## YRh2 [Fd-3m]
DFT-HSE06 results
lattice parameter a: 7.470 Å
measured: a = 7.498 Å (diffraction)

## cubic zirconium nitride
vdW-DF-cx results
lattice parameter a: 4.563 Å
measured: a = 4.585 Å (rocksalt, diffraction)

## perovskite rubidium cobalt fluoride
B3LYP results
lattice parameter a: 4.177 Å
measured: a = 4.127 Å (cubic perovskite)

## La₅Ge₃ [#193]
revTPSS results
lattice parameter a: 8.984 Å
lattice parameter c: 6.794 Å
measured: a = 8.941, c = 6.878 Å

## cubic strontium titanate
r2SCAN+D4 results
lattice parameter a: 3.899 Å
measured: a = 3.905 Å (cubic perovskite, bulk)

## BeAlSiO4(OH) [P21/c]
HSE06+D3 results
lattice parameter a: 4.601 Å
lattice parameter b: 14.216 Å
lattice parameter c: 4.749 Å
beta: 100.18 deg
measured: c = 4.633 Å (euclase, monoclinic, single crystal, 300 K, P21/a setting, single-crystal XRD, on the paper's own axes)

## CsBa2SnS4Cl [P21/c]
LAK results
lattice parameter a: 10.090 Å
lattice parameter b: 8.986 Å
lattice parameter c: 12.781 Å
beta: 90.90 deg

## α-K₂Hg₃Sn₂S₈
r2SCANh results
lattice parameter a: 19.762 Å
lattice parameter b: 10.019 Å
lattice parameter c: 8.550 Å
measured: a = 19.563, b = 9.853, c = 8.467 Å (293 K, diffraction, on the paper's own axes)

## Sr₂Si₅N₈ [#31]
RPBE results
lattice parameter a: 5.791 Å
lattice parameter b: 6.924 Å
lattice parameter c: 9.469 Å

## Heusler Pd₂ZrAl
DFT-PBEsol results
lattice parameter a: 6.385 Å
measured: a = 6.406 Å (polycrystal, powder XRD)

## cubic yttrium oxide
r2SCAN0 results
lattice parameter a: 10.570 Å
measured: a = 10.603 Å (cubic)

## orthorhombic yttrium orthoferrite
r2SCAN+U results
lattice parameter a: 5.601 Å
lattice parameter b: 7.629 Å
lattice parameter c: 5.285 Å
measured: a = 5.282, b = 5.595, c = 7.605 Å (orthorhombic perovskite, Pbnm setting, on the paper's own axes)

## gamma′-tetrairon nitride [#221]
r2SCAN+D4 results
lattice parameter a: 3.782 Å
measured: a = 3.797 Å (γ' (cubic))

## LuFe2O4 [R-3m]
LAK results
lattice parameter a: 3.455 Å
lattice parameter c: 25.270 Å
measured: a = 3.437 Å ((1,1)-type)

## ZrAu₂ [#139]
vdW-DF3-opt2 results
lattice parameter a: 3.567 Å
lattice parameter c: 8.790 Å
measured: a = 3.544, c = 8.732 Å (MoSi2 type)

## Ba₃Bi₂TeO₉ [#165]
optB88-vdW results
lattice parameter a: 6.245 Å
lattice parameter c: 14.853 Å
measured: a = 6.183, c = 14.864 Å (diffraction)

## Cs2HgSe2 [Pbam]
SCAN results
lattice parameter a: 8.274 Å
lattice parameter b: 10.411 Å
lattice parameter c: 4.781 Å
measured: a = 8.185, b = 10.33, c = 4.711 Å (single crystal, 100 K, single-crystal X-ray diffraction, on the paper's own axes)

## Sm₄GaSbS₉ [#41]
LAK results
lattice parameter a: 13.852 Å
lattice parameter b: 14.315 Å
lattice parameter c: 14.520 Å
measured: a = 13.64, b = 13.983, c = 14.166 Å (293 K, diffraction, on the paper's own axes)

## Th₃Si₂ [#127]
r2SCAN0 results
lattice parameter a: 7.887 Å
lattice parameter c: 4.139 Å
measured: a = 7.835, c = 4.154 Å (diffraction)

## Ba₂GaSe₄ [#14]
rev-vdW-DF2 results
lattice parameter a: 13.241 Å
lattice parameter b: 6.444 Å
lattice parameter c: 20.600 Å
beta: 104.51 deg
measured: a = 13.239, b = 6.431, c = 20.643 Å (single crystal, single-crystal X-ray diffraction, on the paper's own axes)

## hexagonal Laves phase LaOs₂
AM05 results
lattice parameter a: 5.304 Å
lattice parameter c: 9.136 Å
measured: a = 5.419, c = 9.083 Å (MgZn2 type (C14))

## CuP₂ (copper diphosphide) [#14]
HSE06+D3 results
lattice parameter a: 5.731 Å
lattice parameter b: 4.726 Å
lattice parameter c: 7.399 Å
beta: 113.00 deg
measured: a = 5.8, b = 4.806, c = 7.526 Å (X-ray diffraction, on the paper's own axes)

## Na₂In₂GeSe₆ [#9]
r2SCAN+D4 results
lattice parameter a: 12.830 Å
lattice parameter b: 8.092 Å
lattice parameter c: 12.846 Å
beta: 108.74 deg

## BaTe₄O₉ [#15]
r2SCANh results
lattice parameter a: 19.660 Å
lattice parameter b: 4.548 Å
lattice parameter c: 23.246 Å
beta: 113.31 deg